With r2SCAN meta-GGA, we obtain for GaInN$_2$ [No. 8] (remark: without LO-TO splitting) a highest-frequency Γ mode without LO–TO splitting of 683 1/cm. When unstrained GaN (F-43m) is measured, the highest zone-centre phonon is 552 cm⁻¹. With DFT (PBEsol), we obtain for zinc-blende GaN (+1.2% isotropic strain within the (001) plane) (remark: without LO-TO splitting) a highest-frequency Γ mode without LO–TO splitting of 527 1/cm. In experiments on unstrained SiZrO4 (zircon, tetragonal, I41/amd), the highest zone-centre phonon is 1008 cm⁻¹ (Raman spectroscopy). Calculations on SiZrO$_4$ [No. 119] ((001) plane strained biaxially by -3.6%, remaining dimensions unchanged) with SevenNet-l3i5 (machine-learned potential) (remark: without LO-TO splitting) yield a highest-frequency Γ mode without LO–TO splitting of 849 1/cm. Calculations on NbTaP$_2$ [No. 8] with DFT (PBEsol) (remark: without LO-TO splitting) yield a highest-frequency Γ mode without LO–TO splitting of 430 1/cm. Calculations on SnGeO4 [Cmmm] with DFT-LDA (remark: without LO-TO splitting) yield a highest-frequency Γ mode without LO–TO splitting of 794 1/cm. Calculations on In$_3$PAsSb [No. 44] with DFT (PBEsol) (remark: without LO-TO splitting) yield a highest-frequency Γ mode without LO–TO splitting of 284 1/cm. With DFT (PBE), we obtain for CsCl-type LaAg [No. 221] ((001) plane strained biaxially by +2%, remaining dimensions unchanged) (remark: without LO-TO splitting) a highest-frequency Γ mode without LO–TO splitting of 85 1/cm. Calculations on CsAgF2 [R-3m] with PET-MAD-S 1.6 (machine-learned potential) (remark: without LO-TO splitting) yield a highest-frequency Γ mode without LO–TO splitting of 250 1/cm. Calculations on Ca$_2$Mg$_4$PBi$_3$ [No. 156] with PET-OMAD-S (machine-learned potential) (remark: without LO-TO splitting) yield a highest-frequency Γ mode without LO–TO splitting of 296 1/cm. With PET-OMat-S (machine-learned potential), we obtain for InSc$_2$B$_2$N$_5$ [No. 166] (remark: without LO-TO splitting) a highest-frequency Γ mode without LO–TO splitting of 705 1/cm. With MACE-MPA-0+D3(BJ) (machine-learned potential), we obtain for Ga$_2$InN$_3$ [No. 44] (remark: without LO-TO splitting) a highest-frequency Γ mode without LO–TO splitting of 659 1/cm. With PET-MAD-S 1.6 (machine-learned potential), we obtain for V$_3$Au$_2$S$_6$Te [No. 189] (remark: without LO-TO splitting) a highest-frequency Γ mode without LO–TO splitting of 465 1/cm. With PET-OMat-S (machine-learned potential), we obtain for Ti$_2$AlKO$_6$ [No. 123] (remark: without LO-TO splitting) a highest-frequency Γ mode without LO–TO splitting of 899 1/cm. Calculations on CuPt-ordered GaInSb$_2$ [No. 160] (+1.2% isotropic strain within the (0001) plane) with DFT (PBE) (remark: without LO-TO splitting) yield a highest-frequency Γ mode without LO–TO splitting of 190 1/cm. With DFT (PBEsol), we obtain for CaRb$_2$H$_4$ [No. 139] (-2% isotropic strain within the (110) plane) (remark: without LO-TO splitting) a highest-frequency Γ mode without LO–TO splitting of 1200 1/cm. Calculations on a sheet of TaSe2 (on the lattice of TaS2) with PET-OMat-S (machine-learned potential) (remark: without LO-TO splitting) yield a highest-frequency Γ mode without LO–TO splitting of 273 1/cm.